Calculated properties

ordered Sn0.5Ge0.5Se0.25Te0.75 (Cm, monoclinic), uniaxial strain ∥ [001]: -1.6% by PET-OMat-S (machine-learned potential) => V/N 30 Å^3/atom
HfTiNiSi2 (I-4m2, tetragonal) by SevenNet-l3i5 (machine-learned potential) => V/N 15 Å^3/atom
InGaAlP3 (P3m1, trigonal), biaxial ε_∥ = -1%, (0001) plane by PET-OMat-S (machine-learned potential) => energy difference ΔE with respect to the unstrained lattice 2.232 meV/atom, mean biaxial stress (tension positive) -1.602 GPa
ScVInC (P-6m2, hexagonal) by DFT (PBE) (remark: doubtful: it includes the strain energy of another functional's geometry) => formation energy -0.5 eV atom⁻¹
SrIn2Al2 (Imm2, orthorhombic) by PBE+D3 (remark: doubtful: it includes the strain energy of another functional's geometry) => formation energy -0.3 eV atom⁻¹
LAO (LaAlO3) (I4/mcm, tetragonal), uniaxial strain ∥ [001]: +3% by PET-MAD-S 1.6 (machine-learned potential) => V/N 11 Å^3/atom; vs experiment: unstrained LaAlO3 (Pm-3m): volume = 11.08 Å³/atom (diffraction)
germylene (GeH2) (P212121, orthorhombic) by DFT (LDA) => formation energy 0.2 eV atom⁻¹
VSnSe2S2 (P3m1, trigonal), uniaxial strain ∥ [1-100]: -1.5% by PBE+D3(BJ) => average lateral strain 0.510 %